DFT results

AlGaO3 (P61) was studied in HSEsol, where its calculated bandgap equals 5.22 eV. Measurements on AlGaO3 (alloy, R-3c) find a band gap of 6.45 eV (film, XPS energy-loss onset). A neutral Se-on-Ga antisite (next to 1 Ga, 1 S and 2 Se) in a sheet of Ga2SeS (32-atom cell) was studied in HISS (remark: doubtful), where its calculated width of the largest electronic gap close to EF equals 1.411 eV.